With derived from diffusion Monte Carlo on cohesion (with LDA's fixed nodes) and from the RPA on formation and cohesion (on r2SCAN's orbitals), we obtain for BaMgF4 in Cmcm a RPA underestimation of the cohesive energy of 0.20 eV/atom.
Calculations on trigonal Sc2TiN3 in P-3m1 with DFT (r2SCAN) yield a calculated density of 4.68 g/cc, a formation energy with respect to competing phases of 1 meV atom⁻¹, a cohesive energy of the solid of 6.62 eV/atom and a Fermi-level density of states of 0.22 per eV per atom.
With DFT (r2SCAN), we obtain for cubic CrGe (chromium monogermanide) in P213 a magnetization M of 0.00 μB/atom.
Measurements on Mn3Ge (P63/mmc) find a bulk modulus of 65.9 GPa (hexagonal kagome, antiferromagnetic, single crystal, 300 K, resonant ultrasound spectroscopy). Calculations on hexagonal Mn3Ge with DFT (r2SCAN) yield a bulk modulus K of 70 GPa.
Calculations on trigonal Fe2Si (diiron silicide) in P-3m1 with DFT (r2SCAN) yield an atomic volume of 10.6 A^3/atom.
Calculations on the (110) orthorhombic Ba3Al2P4 surface in Pnma with DFT (r2SCAN) yield a γ_surf of 0.61 J/m^2.
With DFT (r2SCAN), we obtain for Sr3As2O6 in P-1 a calculated density of 4.70 g/cc, a formation energy with respect to competing phases of -49 meV atom⁻¹ and a cohesive energy of the solid of 5.05 eV/atom.
With PBEsol+DMFT at 600 K with a fixed double counting, paramagnetic, we obtain for cubic Y12Co6Cu in Im-3 a paramagnetic DMFT band gap of 0.0 eV, a mass enhancement m*/m from DFT+DMFT of 1.10, a linear specific-heat coefficient γ (DMFT, per f.u.) of 44.8 mJ/(mol K²), a largest instantaneous local magnetic moment along one axis from DMFT of 1.42 Bohr magnetons and a largest long-lived local moment along one axis in paramagnetic DMFT of 0.14 Bohr magnetons.